compound & space group & case & method & result & experimental value \\
\hline
Ca(OH)F & Pmn21 & - & the Bethe-Salpeter equation (on r²SCAN's bands) & total oscillator strength f_tot of the first bright exciton 2.19 per nm³; f_osc (first bright exciton, optimal polarization) 6.6 per nm³; Bethe-Salpeter binding energy Eb of the first singlet exciton 1.290 eV; energy separation from S1 to the first bright excitonic state 0.000 meV & - \\
BiYAg2S4 & R-3m & - & HSE06 & computed direct gap Eg^dir 2.04 eV & - \\
InCu2Y & P63/mmc & compare: mixture & LDA & V_LDA 17.41 Å3/atom; LDA formation energy -0.361 eV per atom & InCu2Y (Fm-3m): volume = 17.98 Å³/atom (diffraction) \\
ZnPt4MgLi2 & P4/mmm & - & r2SCAN & electrical resistivity of a square nanowire 8 nm wide at 300 K (r2SCAN) 15.2 μΩ cm & - \\
Cu3K3P2 & Cmcm & gap: own, wavelength: 589, thickness: 500 & r²SCAN+rVV10 (with r²SCAN's spin-orbit coupling added) & computed Eg^dir − Eg (with SOC) 0.10 eV & - \\
L10 IrV & P4/mmm & - & r2SCAN & calculated density 14.71 g/cc; decomposition energy (negative if stable) 42 meV atom⁻¹; cohesive energy per atom 6.46 eV per atom; density of states at the Fermi energy 0.78 per eV per atom & - \\
CdAgTlSe2 & P2/m & - & r2SCAN & ion-clamped dielectric constant 9.24 & - \\
PbRb2F4 & I4/mmm & - & HSE06 & computed E_gap 4.43 eV & - \\
cristobalite-type BPO4 & - & - & r²SCAN+rVV10 & E_form -2.52 eV per atom & - \\
GeP & P63/mmc & - & r²SCAN+rVV10 & calculated density 3.89 g/cc; decomposition energy (negative if stable) 9 meV atom⁻¹; cohesive energy per atom 3.82 eV per atom & GeP (tetragonal high-pressure phase (distorted NaCl), quenched, I4mm): density = 4.9 g/cm³ (X-ray density) \\
Ni3Ta2Se8 & Pbam & - & HSE06 & computed E_gap 0.85 eV & - \\
HgAs2O6 & P-31m & - & r2SCAN & E_form -1.14 eV per atom & - \\
Th2ReTcAl2 & Cm & - & r²SCAN+rVV10 & E_form -0.33 eV per atom & - \\
Sn2MgLi5 & I-42d & - & r2SCAN & mean atomic volume 18.6 Å3/atom & - \\
Cr2SeS2 & C2/c & - & r2SCAN & m*_DOS,e 1.36 m_0; effective electron mass mn* in the direction of lowest mass 0.73 m_0; maximum directional electron effective mass 3.92 m_0; interband spacing to the next-higher band at the electron band edge 0.46 eV; DOS effective mass md* for holes 0.37 m_0; smallest principal effective mass of holes 0.47 m_0 & - \\
YBiTe & P4/nmm & wavelength: 633, thickness: 10 & PBE, from the optical spectrum & ħω_p (Drude) 4.46 eV & - \\